{"compound": "CoPd2Al3", "space_group": "P4/mmm, #123", "method": "LDA+SOC", "DOS within ~0.4 eV of EF [states/eV per atom]": 0.448, "maximum local spin moment [μ_B]": 0.355, "maximum absolute m_orb over all atomic sites [μ_B]": 0.019}
{"compound": "beta-Ga2Se3", "system": "(001) in-plane biaxial strain of +1.6%, no out-of-plane cell relaxation", "method": "r2SCAN meta-GGA", "lowest zone-centre optic mode frequency (negative when imaginary) [1/cm]": 55.27, "direction-averaged optical dielectric constant": 6.810, "polarization-averaged long-wavelength refractive index": 2.610, "experiment": "unstrained Ga2Se3 (F-43m): refractive index = 2.7 (Wemple-DiDomenico fit to the index from reflectance below the gap); unstrained Ga2Se3 (phase not stated): electronic permittivity = 8.9"}
{"compound": "Au3Li", "space_group": "P4/mmm, #123", "method": "vdW-DF-cx", "V/N [Å³/atom]": 16.1, "experiment": "Au3Li (Pm-3m): volume = 15.68 Å³/atom (diffraction)"}
{"compound": "Y6SbAs3Se2", "space_group": "C2, #5", "method": "r²SCAN+SOC", "V/N [Å³/atom]": 25.3}
{"compound": "Mg2KInS4", "space_group": "I-42m, #121", "method": "DFT (PBEsol)", "remark": "doubtful", "hole effective mass mh* harmonically averaged over directions [m0]": 0.960}
{"compound": "LiSnF3", "space_group": "R3m, #160", "method": "MS2", "remark": "doubtful: it includes the strain energy of another functional's geometry", "ΔEf [eV atom⁻¹]": -2.41}
{"compound": "ilmenite-type CaSnO3", "system": "under uniaxial strain of -3% in the [11-20] direction, other dimensions fixed", "method": "r2SCAN meta-GGA", "elastic strain energy [meV per atom]": 9.752, "σ (uniaxial, tension positive) [GPa]": -7.859}
{"compound": "NaLi2Zr3Rh3Sn3", "space_group": "Imm2, #44", "method": "HISS", "incompressibility [GPa]": 139}
{"compound": "Al2BP3", "space_group": "P3m1, #156", "system": "uniaxial strain ∥ [0001]: +3%", "method": "evGW0@r²SCAN", "computed bandgap [eV]": 1.78}
{"compound": "TaRuGe", "space_group": "P-6m2", "method": "SCAN", "V/N [Å³/atom]": 15.0}
{"compound": "Na2ThAs2", "space_group": "P-3m1, #164", "system": "(11-20) in-plane biaxial strain of +2.4%, no out-of-plane cell relaxation", "method": "PET-OMat-S (machine-learned potential)", "elastic strain energy [meV per atom]": 8.527, "mean in-plane stress σ∥ (positive = tensile) [GPa]": 1.967}
{"compound": "Tl2HfBr6", "space_group": "C2/m", "method": "r2SCAN meta-GGA", "V/N [Å³/atom]": 33.2}
{"compound": "KAg2SbSe4", "space_group": "I-42m, #121", "method": "MACE-MPA-0 (machine-learned potential)", "V/N [Å³/atom]": 30.1}
{"compound": "pyrite-type PtSb2", "system": "biaxially strained by -2.25% in the (001) plane", "method": "DFT (PBEsol)", "DOS within ~0.4 eV of EF [states/eV per atom]": 0.166, "elastic strain energy [meV per atom]": 19.99, "mean in-plane stress σ∥ (positive = tensile) [GPa]": -6.612}
{"compound": "Mg2NbPd3", "space_group": "P4/mmm, #123", "method": "N12", "remark": "without LO-TO splitting", "ω_max(Γ) [1/cm]": 303}
{"compound": "NbIrCuAl", "space_group": "F-43m", "method": "DFT (PBEsol)", "incompressibility [GPa]": 215}